Simulation summary

When Mg2Ag2Sn (space group P4/mbm, #127) is calculated with DFT (r2SCAN), the shear elastic modulus is 15.6 GPa, the elastic modulus is 43.2 GPa, the Poisson ratio is 0.39, the density is 6.37 g/cc, the bulk modulus (K) is 63.7 GPa and the universal elastic anisotropy index is 3.0. We ran DFT (r2SCAN) on Co2PtSi2 (space group P4/mbm, #127) and found that its shear elastic modulus is 90.3 GPa, its elastic modulus is 240 GPa, its Poisson ratio is 0.33, its density is 10.5 g/cc, its bulk modulus (K) is 236 GPa and its universal elastic anisotropy index is 0.18. We ran DFT (r2SCAN) on BiGaO4 (space group Cmmm) and found that its shear elastic modulus is 82.5 GPa, its elastic modulus is 215 GPa, its Poisson ratio is 0.30, its density is 8.07 g/cc, its bulk modulus (K) is 177 GPa and its universal elastic anisotropy index is 1.9. We ran r2SCAN+rVV10 on C24H22Cl2CoN6O2 (space group P-1, #2) and found that its shear elastic modulus is 6.4 GPa, its elastic modulus is 16.6 GPa, its Poisson ratio is 0.29, its density is 1.61 g/cc, its bulk modulus (K) is 11.3 GPa and its universal elastic anisotropy index is 3.0. When LaCoZn (space group C2/m) is calculated with DFT (r2SCAN), the shear elastic modulus is 18.4 GPa, the elastic modulus is 49.7 GPa, the Poisson ratio is 0.35, the density is 7.03 g/cc, the bulk modulus (K) is 48.0 GPa and the universal elastic anisotropy index is 3.4. As measured, TiNiGe (NiTiSi type, Pnma) has a density of 7.11 g/cm³ (293 K, X-ray density, X-ray diffraction). When TiNiGe half-Heusler is calculated with DFT (r2SCAN), the shear elastic modulus is 94.1 GPa, the elastic modulus is 236 GPa, the Poisson ratio is 0.25, the density is 6.71 g/cc, the bulk modulus (K) is 160 GPa and the universal elastic anisotropy index is 0.07. We ran r2SCAN+rVV10 on C8H7Co2O6P (space group Cc, #9) and found that its shear elastic modulus is 14.4 GPa, its elastic modulus is 36.9 GPa, its Poisson ratio is 0.28, its density is 2.51 g/cc, its bulk modulus (K) is 22.9 GPa and its universal elastic anisotropy index is 2.7. When SmCo4B (space group P6/mmm, #191) is calculated with DFT (r2SCAN), the shear elastic modulus is 74.5 GPa, the elastic modulus is 194 GPa, the Poisson ratio is 0.30, the density is 8.76 g/cc, the bulk modulus (K) is 161 GPa and the universal elastic anisotropy index is 0.07. Experiment gives Rb2Mn3S4 (Ibam) a density of 3.42 g/cm³ (orthorhombic, Cs2Mn3S4 type, single crystal, X-ray). When Rb2Mn3S4 (space group Ibam, #72) is calculated with r2SCAN+rVV10, the shear elastic modulus is 18.8 GPa, the elastic modulus is 47.3 GPa, the Poisson ratio is 0.26, the density is 3.56 g/cc, the bulk modulus (K) is 32.2 GPa and the universal elastic anisotropy index is 0.10. When Y8GaP3Se4 (space group R-3m, #166) is calculated with DFT (r2SCAN), the shear elastic modulus is 52.8 GPa, the elastic modulus is 130 GPa, the Poisson ratio is 0.23, the density is 5.16 g/cc, the bulk modulus (K) is 79.2 GPa and the universal elastic anisotropy index is 0.56. When MgZr4Ag (space group P4/mmm, #123) is calculated with DFT (r2SCAN), the shear elastic modulus is 28.7 GPa, the elastic modulus is 76.0 GPa, the Poisson ratio is 0.33, the density is 6.17 g/cc, the bulk modulus (K) is 72.7 GPa and the universal elastic anisotropy index is 4.6. When Hf3PtAl3Si2 (space group P-62m, #189) is calculated with DFT (r2SCAN), the shear elastic modulus is 57.2 GPa, the elastic modulus is 152 GPa, the Poisson ratio is 0.33, the density is 9.62 g/cc, the bulk modulus (K) is 147 GPa and the universal elastic anisotropy index is 0.70. As measured, NbSbO4 (stibiocolumbite, Pna21) has a density of 5.68 g/cm³. We ran DFT (r2SCAN) on NbSbO4 (space group P-1, #2) and found that its shear elastic modulus is 38.7 GPa, its elastic modulus is 96.6 GPa, its Poisson ratio is 0.25, its density is 5.53 g/cc, its bulk modulus (K) is 61.0 GPa and its universal elastic anisotropy index is 1.7. When Mg2Ti2Rh3 (space group R-3m, #166) is calculated with DFT (r2SCAN), the shear elastic modulus is 49.1 GPa, the elastic modulus is 129 GPa, the Poisson ratio is 0.31, the density is 6.47 g/cc, the bulk modulus (K) is 112 GPa and the universal elastic anisotropy index is 0.54. We ran DFT (r2SCAN) on LaIrSbO6 (space group P312, #149) and found that its shear elastic modulus is 52.8 GPa, its elastic modulus is 141 GPa, its Poisson ratio is 0.34, its density is 7.25 g/cc, its bulk modulus (K) is 141 GPa and its universal elastic anisotropy index is 0.65. We ran DFT (r2SCAN) on Cr3CP (space group Cmcm) and found that its shear elastic modulus is 112 GPa, its elastic modulus is 263 GPa, its Poisson ratio is 0.18, its density is 5.86 g/cc, its bulk modulus (K) is 134 GPa and its universal elastic anisotropy index is 0.38. When Co2SbAs (space group Pmmn, #59) is calculated with DFT (r2SCAN), the shear elastic modulus is 73.5 GPa, the elastic modulus is 185 GPa, the Poisson ratio is 0.26, the density is 8.67 g/cc, the bulk modulus (K) is 125 GPa and the universal elastic anisotropy index is 0.39. We ran DFT (r2SCAN) on Ca5Pd6Si6 (space group Im-3m, #229) and found that its shear elastic modulus is 51.2 GPa, its elastic modulus is 128 GPa, its Poisson ratio is 0.25, its density is 5.11 g/cc, its bulk modulus (K) is 86.3 GPa and its universal elastic anisotropy index is 0.05. We ran DFT (r2SCAN) on Ba2Cu2GaF12 (space group P-1, #2) and found that its shear elastic modulus is 29.6 GPa, its elastic modulus is 77.3 GPa, its Poisson ratio is 0.30, its density is 5.20 g/cc, its bulk modulus (K) is 65.2 GPa and its universal elastic anisotropy index is 0.49. When AgCuZrTe3 (space group C2/m, #12) is calculated with r2SCAN+rVV10, the shear elastic modulus is 21.9 GPa, the elastic modulus is 56.2 GPa, the Poisson ratio is 0.28, the density is 6.73 g/cc, the bulk modulus (K) is 40.9 GPa and the universal elastic anisotropy index is 0.52. We ran DFT (r2SCAN) on Mg4In7Bi (space group C2/m, #12) and found that its shear elastic modulus is 9.5 GPa, its elastic modulus is 26.5 GPa, its Poisson ratio is 0.40, its density is 6.17 g/cc, its bulk modulus (K) is 41.6 GPa and its universal elastic anisotropy index is 1.5. When Y2Ni15Zn2 (space group R-3m, #166) is calculated with DFT (r2SCAN), the shear elastic modulus is 76.6 GPa, the elastic modulus is 199 GPa, the Poisson ratio is 0.30, the density is 8.33 g/cc, the bulk modulus (K) is 168 GPa and the universal elastic anisotropy index is 0.14. When Ca2SnO4 (orthorhombic Pb2PtO4-type, Pbam) is measured, the bulk modulus is 125 GPa (300 K, high-pressure synchrotron powder XRD). When Ca2SnO4 (space group Imma, #74) is calculated with DFT (r2SCAN), the shear elastic modulus is 40.3 GPa, the elastic modulus is 108 GPa, the Poisson ratio is 0.34, the density is 4.26 g/cc, the bulk modulus (K) is 114 GPa and the universal elastic anisotropy index is 1.3. When BaPd3S4 (space group Pm-3n) is calculated with DFT (r2SCAN), the shear elastic modulus is 44.0 GPa, the elastic modulus is 114 GPa, the Poisson ratio is 0.29, the density is 6.02 g/cc, the bulk modulus (K) is 91.6 GPa and the universal elastic anisotropy index is 0.15. When Sc2TaNbGe2 (space group P-4m2, #115) is calculated with DFT (r2SCAN), the shear elastic modulus is 49.9 GPa, the elastic modulus is 132 GPa, the Poisson ratio is 0.32, the density is 7.42 g/cc, the bulk modulus (K) is 124 GPa and the universal elastic anisotropy index is 6.6. We ran r2SCAN+U on FeAlF6 (space group P-31c, #163) and found that its shear elastic modulus is 55.8 GPa, its elastic modulus is 128 GPa, its Poisson ratio is 0.14, its density is 3.71 g/cc, its bulk modulus (K) is 56.8 GPa and its universal elastic anisotropy index is 0.69. Measurements on HgS (P3221) find a density of 8.1 g/cm³ (trigonal, red, 293 K) and a bulk modulus of 19.4 GPa (powder, high-pressure X-ray diffraction to 20 GPa). When cinnabar (HgS) (space group P3221, #154) is calculated with r2SCAN+rVV10, the shear elastic modulus is 14.5 GPa, the elastic modulus is 36.5 GPa, the Poisson ratio is 0.26, the density is 8.11 g/cc, the bulk modulus (K) is 24.6 GPa and the universal elastic anisotropy index is 1.9. When Sc4PdPt2Zn (space group R-3m, #166) is calculated with DFT (r2SCAN), the shear elastic modulus is 36.3 GPa, the elastic modulus is 99.4 GPa, the Poisson ratio is 0.37, the density is 8.63 g/cc, the bulk modulus (K) is 126 GPa and the universal elastic anisotropy index is 1.2. When Sc4Ga2O (space group I4/mmm, #139) is calculated with DFT (r2SCAN), the shear elastic modulus is 60.2 GPa, the elastic modulus is 149 GPa, the Poisson ratio is 0.24, the density is 4.31 g/cc, the bulk modulus (K) is 93.5 GPa and the universal elastic anisotropy index is 0.36. When Ca2Au3InAl4 (space group P-4m2, #115) is calculated with DFT (r2SCAN), the shear elastic modulus is 29.1 GPa, the elastic modulus is 78.1 GPa, the Poisson ratio is 0.34, the density is 7.16 g/cc, the bulk modulus (K) is 81.4 GPa and the universal elastic anisotropy index is 0.23. When CoGaTeO6 (space group P42nm, #102) is calculated with r2SCAN+U, the shear elastic modulus is 125 GPa, the elastic modulus is 317 GPa, the Poisson ratio is 0.27, the density is 6.52 g/cc, the bulk modulus (K) is 225 GPa and the universal elastic anisotropy index is 1.4. When Ti2Mn2CoRhGe2 (space group P-4m2) is calculated with DFT (r2SCAN), the shear elastic modulus is 125 GPa, the elastic modulus is 317 GPa, the Poisson ratio is 0.26, the density is 8.47 g/cc, the bulk modulus (K) is 222 GPa and the universal elastic anisotropy index is 0.00.